First-principles data

Formula	Space group	Case	Method	Remark	Result	measured
Al5ZrC4	No. 156	-	r2SCAN	-	volumetric mass density 3.593 g/cc; mean distance to the closest neighbouring atom 2.081 Å; a-axis lattice constant 3.182 Å; length of lattice vector c 14.45 Å; average distance from the Al site to its first coordination shell 2.137 Å	-
ZnGe2O5	No. 2	-	HSE06	-	calculated band gap 4.05 eV	-
H6SeSBr2	No. 160	-1% equibiaxial strain in (0001)	r2SCAN+D3(BJ)	doubtful: it relaxed to a cell whose proportions differ from the given one's by over 8%	average volume per atom 15.5 Å³/atom	-
Ag3BrI2	No. 44	-	PET-OMat-S (machine-learned potential)	-	formation energy per atom -0.41 eV/atom	-
TiFePtNi	P4mm	-	rSCAN	-	average DOS within approximately ±0.2 eV of the Fermi level 0.760 states/eV per atom; mean Fermi velocity ⟨vF⟩ 3.278 10⁵ m/s; spin polarization near EF -65.71 %; maximum local spin moment 2.979 μB	-
NiHfSr2O6	No. 225	-	PBEsol+DMFT	-	calculated band gap 1.55 eV	-
W3TaSe8	P-6m2	-	rev-vdW-DF2	-	average volume per atom 21.0 Å³/atom	-
BaSrMnO4	I4mm	-	mBJ	-	maximum local spin moment 2.498 μB	-
Al4Ni2PtCo	No. 107	-	LDA	-	average DOS within approximately ±0.2 eV of the Fermi level 0.601 states/eV per atom	-
ZnPt2Ge2	No. 164	-	HSE06	-	average volume per atom 16.8 Å³/atom	-
Cd3Hg2SSe4	R3m	+2% uniaxial strain along [0001]	Stillinger-Weber (force field)	-	average volume per atom 27.5 Å³/atom	-
Zn4NiZr5	No. 123	+0.8% equibiaxial strain in (001)	PBEsol	-	strain energy per atom 0.598 meV/atom; mean in-plane stress (negative in compression) 0.707 GPa	-
CrHfN	No. 129	+2% strain along the [001] axis, no transverse cell relaxation	PBEsol+DMFT	-	highest long-lived on-site d-electron moment in the paramagnetic (PM) phase 0.365 μB; largest instantaneous d-shell moment m_inst 2.031 μB; quasiparticle mass enhancement 1.399	-
Cu3Ti2Ta2	No. 156	-	PET-MAD-S 1.6 (machine-learned potential)	-	average volume per atom 14.7 Å³/atom	-
tungsten diarsenide (WAs2)	No. 12	-	WC	doubtful: it includes the strain energy of another functional's geometry	formation energy per atom -0.11 eV/atom	-
Cr7Si	No. 200	-	MACE-MPA-0 (machine-learned potential)	-	longitudinal sound velocity vl (polycrystalline) 7.615 km/s; polycrystalline shear wave velocity 4.184 km/s; ΘD (elastic) 613.0 K	-
ScCr2AlO6	R3	+1.6% uniaxial strain along [0001]	PBEsol+DMFT	-	calculated band gap 2.80 eV	-
Sn4Ir2Mn	No. 166	-	PBEsol	not the ground state	net magnetic moment μ 0.48 μ_B/atom	-
Mg2SrTe3	No. 164	-	PBEsol	-	C13 29.20 GPa; C33 79.34 GPa; C44 29.82 GPa; median optical excitation energy 4.278 eV; Poisson's ratio from the Hill-averaged bulk and shear moduli 0.255; longitudinal sound velocity vl (polycrystalline) 4.004 km/s	-
MgRaAsH	No. 156	-	PET-MAD-S 1.6 (machine-learned potential)	-	formation energy per atom -0.88 eV/atom	-
Li2Al2SeTe3	C2	-	MS2	doubtful: it includes the strain energy of another functional's geometry	formation energy per atom -0.88 eV/atom	-
carbon dioxide (CO2)	No. 136	at a pressure of 4 GPa	SevenNet-l3i5+D3(BJ) (machine-learned potential)	without LO-TO splitting	maximum zone-center phonon frequency (no LO-TO splitting) 2322 cm^-1	CO2 (alpha-CO2 (cubic), Pa-3): highest zone-centre phonon = 2344 cm⁻¹ (film, 65 K, infrared transmission spectroscopy)
SnSiO4	No. 149	P312 ordering, 88% unlike pairs	vdW-DF	doubtful: it includes the strain energy of another functional's geometry	formation energy per atom -1.91 eV/atom	-
Al2GaNi4Y	No. 166	-	HSE06	-	formation energy per atom -0.56 eV/atom	-